DFT results

Formula, Symmetry, System, Functional, E_vac − E_F [eV], experiment
PdSe2 (palladium diselenide), #205, "(001)-oriented surface, d_slab = 12.5 Å", r²SCAN, 4.97, "PdSe2 (puckered pentagonal layered, Pbca): work function 4.88 eV (film, 20 layers, Kelvin probe force microscopy)"